- wurtzite boron nitride: DFT (PBE) C<sub>33</sub> 1028 GPa, C<sub>44</sub> 330.6 GPa, Poisson's ratio ν<sub>H</sub> in the Hill approximation 0.119, H<sub>V</sub> (empirical estimate) 57.90 GPa, isotropic aggregate V<sub>P</sub> 16.09 km/s, polycrystalline shear wave velocity 10.58 km/s [measured: Knoop hardness = 3400 kgf/mm² (wurtzite), longitudinal speed of sound = 16000 m/s (wurtzite, orientational average, inelastic X-ray scattering), transverse speed of sound = 11450 m/s (wurtzite, orientational average, inelastic X-ray scattering); BN (F-43m): Poisson's ratio = 0.12 (single crystal, dense-aggregate value from single-crystal elastic constants)]
- KBa<sub>4</sub>Bi<sub>3</sub>O [I4/mcm, No. 140]: DFT (PBE) C<sub>33</sub> 42.54 GPa, C<sub>44</sub> 16.73 GPa, Poisson's ratio ν<sub>H</sub> in the Hill approximation 0.228, isotropic aggregate V<sub>P</sub> 2.713 km/s, polycrystalline shear wave velocity 1.610 km/s, Debye temperature from elastic constants 156.6 K
- hcp rubidium [P6<sub>3</sub>/mmc, No. 194]: DFT (PBE) C<sub>33</sub> 5.19 GPa, C<sub>44</sub> 0.80 GPa
- NiClI [R3m, No. 160]: DFT-LDA C<sub>33</sub> 43.83 GPa, C<sub>44</sub> 10.87 GPa
- Ta<sub>3</sub>Al<sub>5</sub> [P4/mmm, No. 123]: DFT (PBE) C<sub>33</sub> 208.1 GPa, C<sub>44</sub> 96.21 GPa, Poisson's ratio ν<sub>H</sub> in the Hill approximation 0.297
- ScInN<sub>2</sub> [P4/mmm, No. 123]: DFT (PBE) C<sub>33</sub> 275.5 GPa, C<sub>44</sub> 125.6 GPa, Poisson's ratio ν<sub>H</sub> in the Hill approximation 0.240, isotropic aggregate V<sub>P</sub> 7.184 km/s, polycrystalline shear wave velocity 4.200 km/s, Debye temperature from elastic constants 600.1 K
- Cd<sub>5</sub>S<sub>3</sub>Se<sub>2</sub> [I-4m2, No. 119]: DFT-LDA C<sub>33</sub> 73.39 GPa, C<sub>44</sub> 25.22 GPa, Poisson's ratio ν<sub>H</sub> in the Hill approximation 0.369, isotropic aggregate V<sub>P</sub> 3.991 km/s, polycrystalline shear wave velocity 1.818 km/s, Debye temperature from elastic constants 206.9 K
- Pb3Si2C [I-4m2]: DFT-LDA C<sub>33</sub> 85.97 GPa, C<sub>44</sub> 35.23 GPa, Poisson's ratio ν<sub>H</sub> in the Hill approximation 0.309, isotropic aggregate V<sub>P</sub> 3.550 km/s, polycrystalline shear wave velocity 1.867 km/s, Debye temperature from elastic constants 212.6 K